Simulation summary

* orthorhombic Li3GaSiO5 in #33: r2SCAN volume 10 Å³/atom
* triclinic Zn3PoBr4 in #1: r2SCAN+rVV10 density 5.06 g/cm³, energy above competing phases 36 meV/atom, cohesive energy 2.47 eV/atom
* triclinic Na2SbAsSe4 in #1: HSE06 calculated least direct gap 1.57 eV
* tetragonal BaAgTeF in #129: HSE06 calculated least direct gap 2.52 eV
* RbAuO2 in Cmcm: HSE06 volume 22 Å³/atom [experiment: volume = 20.89 Å³/atom (diffraction)]
* tetragonal Sr3Cu4P4F2 in #139: r2SCAN density 5.12 g/cm³, energy above competing phases -10 meV/atom, cohesive energy 4.29 eV/atom, states at Fermi level 0.33 per eV per atom
* rhombohedral AuScS2 in #166, temperature: 300: Boltzmann equation in PET-MAD (on a structure that the potential relaxed and DFT didn't) mean lattice thermal conductivity at 300 K by the Boltzmann equation in a learned potential 8.80 W/(m K), lattice thermal conductivity in its best direction at 300 K by the Boltzmann equation in a learned potential 10.40 W/(m K), lattice thermal conductivity in its worst direction at 300 K by the Boltzmann equation in a learned potential 8.00 W/(m K), ratio of the best direction's lattice thermal conductivity to the worst's at 300 K by the Boltzmann equation in a learned potential 1.30, mean lattice thermal conductivity with one isotope of each element at 300 K by the Boltzmann equation in a learned potential 8.80 W/(m K), mean width of the phonons, as a share of their frequency, at 300 K by the Boltzmann equation in a learned potential 1.5 %
* Pb2BrCl3 in R3m, temperature: 300: self-consistent phonons (a learned potential corrected by PBEsol, on DFT's structure as the potential relaxed it when warm) lowest static frequency in the superlattice at 300 K by SCPH in a potential corrected to PBEsol 14 cm⁻¹, static frequency of the softest mode that doubles the cell at 300 K by SCPH in a potential corrected to PBEsol 14 cm⁻¹, static frequency of the lowest optical mode at Γ at 300 K by SCPH in a potential corrected to PBEsol 29 cm⁻¹, static frequency of the lowest optical mode at Γ, if it's polar, at 300 K by SCPH in a potential corrected to PBEsol 29 cm⁻¹, anharmonicity σ at 300 K by SCPH in a potential corrected to PBEsol 0.47, volume at 300 K by SCPH in a potential corrected to PBEsol 29.66 Å³ per atom
* cubic ThPt in #221: r2SCAN volume 24 Å³/atom
* PbICl in Pnma, temperature: 300, bands: hse06, carriers: holes, doping: 19: phonons at Γ and the response to a field (r2SCAN+rVV10) static permittivity, as AMSET was given it 67.9, polar phonon's effective energy 17 meV
* rhombohedral K3AgSe2 in #167: r2SCAN electronic permittivity 3.51
* orthorhombic ordered Cs0.2Li0.8Br0.2Cl0.8 in #38: r2SCAN, of the electrons alone, at long wavelengths refractive index 1.595, birefringence 0.012
* orthorhombic ScTi2Ir2B2 in #65: r2SCAN volume 13 Å³/atom
* Ag2PbBr4 in Cccm, no spin: r2SCAN density 5.91 g/cm³
* trigonal Ba4Mo8N17 in #149, wavelength: 555, thickness: 200: PBEsol least plasma energy over polarisations 0.25 eV, ratio of the second-greatest to the greatest of the three principal plasma energies 1, reflectance at 555 nm 29 %, plasmonic quality −ε1/ε2 at 555 nm 0.00, lightness L* 60, redness a* -7
* monoclinic YCCl in #12: r2SCAN+rVV10, for the best-conducting or the mean polarisation photon energy at which transitions between bands give an ε2 of 1 for the best-conducting or the mean polarisation 1.95 eV, energy of the lowest plasmon for the best-conducting or the mean polarisation 1.28 eV
* trigonal ordered BiBr1.5Cl1.5 in #147: an optimally tuned hybrid (PBE-based) tuned share of exact exchange at short range 36.8 %, spread of the Wannier function that it's tuned on 1.76 Å²
* LiCa2Ga in Fm-3m: PBEsol phonon-limited resistivity at 300 K along the best direction 69.66 μΩ cm, ratio of the highest to the lowest resistivity by direction 1.00, phonon-limited resistivity at 77 K by Ziman's formula 13.04 μΩ cm, rise of the phonon-limited resistivity with temperature at 300 K 0.35 % per K, Drude lifetime of the electrons at 300 K 11.2 fs, plasma energy in PBEsol 2.51 eV
* tetragonal CuInSi2P4 in #82: r2SCAN density 3.81 g/cm³, energy above competing phases -5 meV/atom, cohesive energy 3.95 eV/atom
* cubic Sr4LaRh6P6 in #229: r2SCAN volume 19 Å³/atom
* orthorhombic La3SbO6 in #36: HSE06 calculated band gap 3.6 eV
* K2AgAs3Se6 in P21/c: r2SCAN+rVV10 (remark: without LO-TO splitting) highest zone-center phonon 281 cm-1
* half-Heusler TaRuSb: PET-OMAD, quasi-harmonic to first order (on a structure that the potential relaxed and DFT didn't) mean linear thermal expansion at 300 K by a learned potential 7.5 10⁻⁶/K, mean linear thermal expansion from 300 to 1000 K by a learned potential 7.8 10⁻⁶/K, mean Grüneisen parameter at 300 K by a learned potential 1.93, thermal expansion along a at 300 K by a learned potential 7.5 10⁻⁶/K, thermal expansion along b at 300 K by a learned potential 7.5 10⁻⁶/K, thermal expansion along c at 300 K by a learned potential 7.5 10⁻⁶/K
* orthorhombic SrPtCd in #62: r2SCAN formation energy -0.8 eV/atom